First-principles data

According to GGA-PBEsol, a sheet of MgFeClBr3 has a lattice constant a of 3.673 angstrom, a lattice parameter b of 6.431 angstrom, a mean nearest-neighbour distance of 2.536 angstrom, a vertical height h between the lowest and highest atoms of 3.012 angstrom, a minimum first-shell distance around Fe of 2.481 angstrom and a maximum first-shell Fe–neighbour separation r_max of 2.594 angstrom.
At the r²SCAN level, Bi2PbSnO6 (space group P4/mmm) (remark: doubtful) shows an average DOS within approximately ±0.2 eV of the Fermi level of 0.319 states/eV per atom.
According to PBE+D3(BJ), wurtzite ZnSe has a calculated band gap Eg of 1.17 eV. In experiments on it, the band gap is 2.8 eV (wurtzite, 300 K, direct).
According to LDA, BaSrH4 (space group P4/mmm) (remark: doubtful: the gap is so narrow that the bands may be inverted) has a directionally averaged hole effective mass (harmonic mean) of 0.287 m₀.
At the SevenNet-0 (machine-learned potential) level, tetragonal NaNbO3 (space group P4/mbm) shows a V/N of 12.5 Å³/atom. As measured, NaNbO3 (Pbcm) has a volume of 11.89 Å³/atom (diffraction).
At the GGA-PBEsol level, PdNiGe2 (space group Pmn21) shows a V/N of 14.6 Å³/atom.
According to GGA-PBE, PbSnS3 (space group R3m) (remark: doubtful: it includes the strain energy of another functional's geometry) has a formation enthalpy of -0.39 eV per atom.
At the GGA-PBE level, Ga3P2As (space group Imm2) (-2.4% uniaxial strain along [001]) shows a me* of 0.07 m₀.
According to vdW-DF, hexagonal La2O3 (space group P-3m1) has a V/N of 17.2 Å³/atom. Experiment gives La2O3 (Ia-3) a volume of 18.62 Å³/atom (diffraction).
According to GGA-PBE, Sn2Si5Ge (space group P3m1) (+0.5% uniaxial strain along [11-20]) has a V/N of 24.5 Å³/atom.
According to PBEsol0, Na4GeO3 (space group Cc) has a calculated minimum direct band gap of 3.665 eV.
At the PET-MAD-S 1.6 (machine-learned potential) level, TiRuC (space group P-62m) (remark: without LO-TO splitting) shows an ω_max(Γ) of 487 cm-1.
At the MACE-MPA-0 (machine-learned potential) level, MnPbSTe (space group R3m) (remark: not the ground state; doubtful: it relaxed to a cell whose proportions differ from the given one's by over 8%) shows an elastic constant C11 of 38.91 GPa, an elastic constant C12 of 28.42 GPa, an elastic constant C13 of 35.83 GPa, an elastic constant C33 of 57.25 GPa and an elastic constant C44 of -1.12 GPa.
At the GGA-PBEsol level, CoRh (space group C2/m) (remark: doubtful: it includes the strain energy of another functional's geometry) shows a formation enthalpy of 0.10 eV per atom.
According to PET-OMat-S+D3(BJ) (machine-learned potential), GaAlPSb (space group Pmm2) has a Debye temperature from elastic wave velocities of 333.4 K.
According to SCAN, Co2Pd (space group I4/mcm) has a net magnetization of 1.45 μB/atom.
According to SevenNet-l3i5 (machine-learned potential), InAl3As4 (space group R3m) (+1.6% biaxial strain in the (0001) plane) has a V/N of 25.7 Å³/atom.
At the GGA-PBEsol level, a nanosheet of PtS2 (remark: without LO-TO splitting) shows an ω_max(Γ) of 335 cm-1.
At the GGA-PBEsol level, In4P2AsSb (space group P-42m) shows a V/N of 28.3 Å³/atom.
At the GGA-PBEsol level, LuGaPAs (space group Pmm2) (remark: without LO-TO splitting) shows an ω_max(Γ) of 313 cm-1.
At the GGA-PBEsol level, Na2LaNdO4 (space group I-4m2) shows a lattice constant a of 4.725 angstrom, a lattice parameter c of 11.10 angstrom, a density of 5.268 g cm⁻³, a mean nearest-neighbour distance of 2.377 angstrom, a minimum first-shell distance around O of 2.354 angstrom and a maximum first-shell O–neighbour separation r_max of 2.449 angstrom.
According to GGA-PBE, DyMo2Co10 (space group Immm) has a formation enthalpy of -0.04 eV per atom.
According to SevenNet-l3i5 (machine-learned potential), MnFe2Co8Ni (space group Cmm2) (-2.4% biaxial strain in the (001) plane) has an E_strain of 5.180 meV/atom and a mean biaxial stress (tension positive) of -3.226 GPa.
According to PET-MAD-S 1.6 (machine-learned potential), HfZrSi2O8 (space group I-4m2) (+2.4% uniaxial strain along [100], other dimensions held) has an E_strain of 7.529 meV/atom and a uniaxial tensile stress (negative in compression) of 8.851 GPa.
According to r²SCAN, purple plague (AuAl2) (space group Fm-3m) has a V/N of 18.2 Å³/atom. When it is measured, the volume is 18.00 Å³/atom (diffraction).
At the GGA-PBEsol level, InGa2Al3P6 (space group Pm) (+1.5% biaxial strain in the (010) plane, other dimensions held) shows a directionally averaged hole effective mass (harmonic mean) of 0.296 m₀, an E_strain of 5.551 meV/atom and a mean biaxial stress (tension positive) of 2.817 GPa.
At the GGA-PBEsol level, Mg2Cu3O5 (space group I-4m2) shows a V/N of 11.4 Å³/atom.
According to GGA-PBE, LiAg3O2 (space group R-3m) has a V/N of 16.7 Å³/atom. Measurements on LiAg3O2 (Ibam) find a volume of 14.10 Å³/atom (diffraction).
According to GFN1-xTB (tight binding), GeSi9 (space group Cm) (+2% uniaxial strain along [010]) has a me* of 0.37 m₀.
At the GGA-PBE level, a nanosheet of MoCl3 (+2.4% biaxial strain in its plane) shows a largest single-site spin moment (m_max) of 0.000 Bohr magnetons.
According to GGA-PBE, In2Al2AsSb3 (space group Pmm2) (remark: without LO-TO splitting) has an ω_max(Γ) of 317 cm-1.
At the RPBE level, Ti4GaC2Bi (space group P-6m2) (+1.5% uniaxial strain along [0001]) shows a V/N of 15.4 Å³/atom.